Simulation summary

Q: What does LDA give for a (110)-oriented TiMo4 surface in #87 (5.0 Å film)?
A: The work function φ is 3.73 eV.

Measurements on TiTe2 (1T-CdI2 type, P-3m1) find a work function of 5.5 eV ((001) face, very-low-energy electron diffraction).
Q: What does optB86b-vdW give for a free-standing 2D crystal of CdI2-type titanium ditelluride (1 layer)?
A: The work function φ is 5.02 eV.

Task: estimate the PBEsol result for the (100) facet of titanium monoselenide (TiSe) in #62 (12.8 Å film).
Answer: work function φ 4.77 eV

Q: What does WC give for the (001) surface of rock-salt YBi in Fm-3m (15.6 Å film)?
A: The work function φ is 4.06 eV.